First-principles data

Fe$_{5}$Al$_{4}$Si (P4/mmm, tetragonal) by TM => magnetization M 0.26 Bohr magnetons per atom
W$_{5}$Ag (Cmmm, orthorhombic) by HISS => average volume per atom 16.0 Å^3/atom
TiPd7 (Fm-3m), -1.5% biaxial strain in the (001) plane by DFT (PBEsol) => lowest ω$_{opt}$(Γ) (< 0 if imaginary) 37.96 cm⁻¹
Ti$_{3}$Mo$_{5}$ (P$\bar{4}$m2, tetragonal) by PET-OMAD-S (machine-learned potential) => lowest ω$_{opt}$(Γ) (< 0 if imaginary) 148.9 cm⁻¹
TiAu$_{4}$Al$_{3}$ (P4/mmm, tetragonal) by N12 => average volume per atom 16.2 Å^3/atom
orthorhombic PtGe by r2SCAN meta-GGA => enthalpy of formation -0.47 eV per atom [measured: formation enthalpy = -90.79 kJ/mol (direct synthesis calorimetry)]
C15 TaV2 (Fd-3m) by r2SCAN meta-GGA => enthalpy of formation -0.12 eV per atom
Sr2H3Br (P-3m1) by BLYP => elastic modulus C$_{13}$ 13.11 GPa, elastic modulus C$_{33}$ 58.83 GPa, elastic modulus C$_{44}$ 17.16 GPa, ν$_{H}$ 0.270, polycrystalline longitudinal sound velocity 3.846 km s⁻¹, aggregate shear-wave velocity V$_{S}$ 2.160 km s⁻¹
MgCd$_{2}$S$_{3}$ (P3m1, trigonal), biaxially strained by -1% in the (0001) plane by DFT (PBEsol) => static dielectric constant κ 8.4
SrCrF6 (R-3) by r²SCAN+rVV10 => magnetization M 0.25 Bohr magnetons per atom
NbW$_{3}$CN$_{3}$ (P3m1, trigonal) by DFT (PBEsol) => room-temperature resistivity 38.1 μΩ-cm
Al$_{2}$AsP (R3m, rhombohedral) by r2SCAN meta-GGA => hole effective mass (harmonic mean over directions) 0.339 m₀